{"formula": "NbRh₃", "sg": "P6₃/mmc", "xc": "BEEF-vdW", "calculated VBM–CBM gap [eV]": 0.00}
{"formula": "rhombohedral YOF", "sg": "R-3m", "xc": "GW (G₀W₀@PBE)", "calculated VBM–CBM gap [eV]": 6.88, "experiment": "band gap 7.2 eV (powder)"}